formula  symmetry  system  functional  atomic volume [Å³ per atom]  measured
Ag5InPO6  P312  -  LDA  12.2  -
ordered In<sub>0.25</sub>Ga<sub>0.25</sub>Al<sub>0.5</sub>As<sub>0.25</sub>Sb<sub>0.75</sub>  Pm, No. 6  -  PBEsol  28.6  -
hcp Cu  P6<sub>3</sub>/mmc, No. 194  -  LDA  10.9  Cu (Fm-3m): volume 11.81 Å³/atom (diffraction)
ordered Ge<sub>0.5</sub>Sn<sub>0.25</sub>Si<sub>0.25</sub>O<sub>2</sub>  Pm, No. 6  ε<sub>biax</sub> = +0.5% in the (001) plane  PET-OMat-S+D3(BJ) (machine-learned potential)  9.9  -